Simulation summary

SiWO5 (Pm), biaxially strained by +1% in the (001) plane / rev-vdW-DF2 / calculated smallest direct gap 2.796 eV
β-SbO2 (C2/c) / HSE06@PBE / calculated smallest direct gap 3.348 eV [observed: SbO2 (Pna21): band gap 3.26 eV (powder, UV-vis absorption at room temperature)]
KMgBi (P4/nmm) / GW (G₀W₀@PBE) / calculated smallest direct gap 0.742 eV [observed: band gap 0.02 eV (single crystal, 5.2 K, scanning tunnelling spectroscopy)]
Zr3TiS8 (Amm2), at a pressure of 4.5 GPa / LDA / calculated smallest direct gap 0.448 eV
Cs2Zn3N2Te (P6/mmm) / HSE06@PBE / calculated smallest direct gap 1.344 eV
MgZn3O4 (Cm) / PBE / calculated smallest direct gap 1.421 eV [observed: MgZn3O4 (alloy, P63mc): band gap 3.83 eV (film, optical absorption)]
HfSe2, 2D form / HSE06@PBE / calculated smallest direct gap 2.366 eV
Sn2BiSb3Te8 (Cm), biaxially strained by +1.5% in the (100) plane / rev-vdW-DF2 (remark: doubtful: the gap is so narrow that the bands may be crossed or inverted) / calculated smallest direct gap 0.088 eV